Crystal & Space group & Case & Functional & Remark & Result & observed \\
\hline
Ga2SSe2 & Imm2, orthorhombic & (001) biaxial strain, ε = -1% & LDA & - & volume 22.5 Å^3/atom & - \\
3R-WS2 & R3m & - & LDA & - & volume 16.8 Å^3/atom & volume = 17.74 Å³/atom (diffraction) \\
Al3InP2SbAs & Amm2, orthorhombic & - & GFN1-xTB (tight binding) & - & maximum zone-centre phonon frequency ω_max of the modelled cell 394.7 cm⁻¹ & - \\
In3AlP2Sb2 & Cmm2 & - & PET-OMAD-S (machine-learned potential) & - & min. optical phonon freq. at Γ (imag. as negative) 43.42 cm⁻¹; average κL at 300 K 9.806 W/(m K); mean κ_lat of the monoisotopic crystal at T = 300 K 9.853 W/(m K) & - \\
Nb4Si3GeSe4 & I-42m, tetragonal & - & rVV10 & - & B0 62 GPa & - \\
InBN2 & P-4m2, tetragonal & (110) biaxial strain, ε = -1.5% & PBEsol & - & min. optical phonon freq. at Γ (imag. as negative) 244.2 cm⁻¹; average κL at 300 K 42.54 W/(m K); in-plane (⊥ c) lattice thermal conductivity at 300 K 45.72 W/(m K); κL along the c axis at 300 K 36.18 W/(m K); mean κ_lat of the monoisotopic crystal at T = 300 K 42.95 W/(m K) & - \\
strontium gallium selenide (SrGa2Se4) & I422, tetragonal & - & r2SCAN & - & enthalpy of formation -1.22 eV per atom & - \\
Zr3CoNi2Ga3 intermetallic & P-62m, hexagonal & - & LDA & - & theoretical VBM–CBM gap 0.00 eV & - \\
TiCoPtGa intermetallic & I-4m2, tetragonal & - & r2SCAN & - & enthalpy of formation -0.66 eV per atom & - \\
MgRh5 intermetallic & P-62m, hexagonal & using the MgCu5 cell parameters & LDA & - & density of states within about 0.2 eV of the Fermi energy 0.827 states/eV per atom & - \\
TiHf3CN3 & Pmm2, orthorhombic & - & PET-OMAD-S (machine-learned potential) & - & Voigt–Reuss–Hill shear modulus 163.8 GPa; aggregate Young's modulus Y (VRH) 401.5 GPa; Poisson's ratio (Hill) 0.225; isotropic aggregate VP 6.229 km/s; transverse acoustic velocity vT in polycrystalline form 3.709 km/s; elastic Debye temperature θD 547.9 K & - \\
NaMg2InSe2S2 & Fmm2 & - & HSE06 & - & volume 26.4 Å^3/atom & - \\
HgCsBrICl & P21/m, monoclinic & - & r2SCAN & - & hole eff. mass (directional harmonic avg.) 1.544 mₑ; maximum zone-centre phonon frequency ω_max of the modelled cell 235.7 cm⁻¹ & - \\
magnesium lead tin telluride (MgPb2SnTe4) & P2/m, monoclinic & - & PET-MAD-S 1.6 (machine-learned potential) & without LO-TO splitting & highest phonon wavenumber at q = 0 (without LO–TO splitting) 162 cm⁻¹ & - \\
Ba4SeS5 & Cm, monoclinic & - & r2SCAN & - & a-axis lattice constant 8.913 Å; b lattice parameter 8.298 Å; unit-cell edge length c 8.190 Å; ρ_calc 4.324 g/cm^3; avg. NN distance rNN 2.755 Å; β (conventional cell) 90.62 ° & - \\
LaPdInGa2 intermetallic & F222, orthorhombic & - & r2SCAN & - & density of states within about 0.4 eV of the Fermi energy 0.441 states/eV per atom & - \\